First-principles data

[r²SCAN-L] InAu6Sr2 (Fm-3m), under 0.5 GPa (remark: doubtful): near-Fermi-level density of states (DOS, window half-width ≈ 0.2 eV) = 0.237 states/eV per atom
[LDA] Zr3Pt4Sb4 (I-42m): CBM effective mass = 0.34 m_0
[r²SCAN] VTi2Si3 (Amm2), +1% (010) biaxial strain, out-of-plane dimension fixed: mean NN distance = 2.603 Å, minimum first-shell distance around V = 2.607 Å, longest center-to-vertex distance in the V coordination polyhedron = 2.844 Å
[HISS] Ti3Pd2PtIn3 (P-62m), +3.6% uniaxial strain along [0001]: near-Fermi-level density of states (DOS, window half-width ≈ 0.2 eV) = 0.272 states/eV per atom, spin polarization near EF = -72.86 %, highest spin moment of any atom = 1.083 μB
[HSE06] K4CdCl6 (R-3c): theoretical VBM–CBM gap = 5.42 eV
[r²SCAN+SOC] Gd2B3C2 (Cmmm), uniaxially strained by +0.75% along [001]: near-Fermi-level density of states (DOS, window half-width ≈ 0.2 eV) = 0.260 states/eV per atom, highest spin moment of any atom = 6.797 μB, maximum absolute local orbital moment = 0.008 μB
[PBEsol] Mg5CdSe6 (P3m1): volume per atom = 26.5 Å3/atom
[r²SCAN] W5Ti4 (I4/mmm), +3.6% [100] uniaxial strain, lateral dimensions fixed: mean NN distance = 2.724 Å, minimum first-shell distance around W = 2.707 Å, longest center-to-vertex distance in the W coordination polyhedron = 3.163 Å
[r²SCAN] Hf2Zr6ON (P4/mmm), P4/mmm order with 33% unlike pairs: near-Fermi-level density of states (DOS, window half-width ≈ 0.4 eV) = 0.756 states/eV per atom, relative energy vs. Fm-3m ordering = 3.927 meV per atom
[PBEsol] PdPt4MgSb (P4/mmm), under biaxial strain of -0.75% in the (001) plane: volume per atom = 16.5 Å3/atom
[r²SCANh] HfAg3F7 (R3m): onset energy of strong light absorption (abs. coeff. 10/μm) = 4.045 eV, 589 nm reflectivity = 6.864 %, optical constant n at 589 nm = 1.710, extinction coefficient at 589 nm = 0.000, optical constant n at 193 nm = 1.855, extinction coefficient at 193 nm = 0.181
[PBEsol] Cu2AgCo9 (P-1): volume per atom = 11.1 Å3/atom
[PBEsol] Pd2PtFeMn2 (P4mm), uniaxially strained by -1.5% along [110] (remark: not the ground state): near-Fermi-level density of states (DOS, window half-width ≈ 0.2 eV) = 0.613 states/eV per atom, spin polarization near EF = -44.88 %, highest spin moment of any atom = 3.771 μB, strain energy per atom = 1.403 meV per atom, σ_uniaxial (tensile > 0) = -1.973 GPa
[RPA@r²SCAN] PtTa2 (I4/mmm): formation enthalpy = -0.44 eV per atom
[r²SCAN] AgCuCo4Ti2 (P4/mmm), under 10 GPa (remark: doubtful): net magnetization = 0.22 μ_B/atom
[PET-OMat-S (machine-learned potential)] La2CoGa8 (P4/mmm), +2% uniaxial strain along [100]: strain energy per atom = 2.541 meV per atom, σ_uniaxial (tensile > 0) = 1.982 GPa
[PBEsol] ordered Mg0.25Cd0.75Se0.75Te0.25 (P3m1), in the unit cell of MgZn3Se3Te: mean NN distance = 2.498 Å, ⟨dNN⟩ (Cd site, 4-fold coordination) = 2.556 Å
[rev-vdW-DF2] PbS (Cmcm), at 8 GPa: onset energy of strong light absorption (abs. coeff. 10/μm) = 1.569 eV, 589 nm reflectivity = 50.42 %, optical constant n at 589 nm = 5.289, extinction coefficient at 589 nm = 1.765, optical constant n at 193 nm = 1.060, extinction coefficient at 193 nm = 2.202; vs expt.: PbS (Fm-3m) at ambient pressure: refractive index 3.88 (at 413.3 nm)
[PBEsol+D3(BJ)] GeS2 (P42/nmc), at 2 GPa: volume per atom = 19.8 Å3/atom; vs expt.: GeS2 (I-42d) at ambient pressure: volume 22.88 Å³/atom (diffraction)
[PBEsol] Y2Co2In (P4/mbm): elastic modulus C44 = 55.92 GPa, VRH Poisson's ratio = 0.306, vL (polycrystal) = 4.525 km s⁻¹, isotropic aggregate VS = 2.392 km s⁻¹, θD^el = 298.0 K
[r²SCAN] Sn2In3Pd4Sb (P3m1), in the unit cell of Au4In3Sn2Sb: mean NN distance = 2.831 Å, ⟨dNN⟩ (Pd site, 8-fold coordination) = 2.879 Å
[revTPSS] La4PTe3 (R-3m): near-Fermi-level density of states (DOS, window half-width ≈ 0.2 eV) = 0.512 states/eV per atom
[PET-OMat-S (machine-learned potential)] NiIrMnTa (Pmmm): VRH shear modulus G = 104.3 GPa, E_Hill = 265.3 GPa, VRH Poisson's ratio = 0.272, vL (polycrystal) = 4.759 km s⁻¹, isotropic aggregate VS = 2.666 km s⁻¹, θD^el = 368.6 K
[PET-OMat-S (machine-learned potential)] MgTaBi (P4/nmm): volume per atom = 22.9 Å3/atom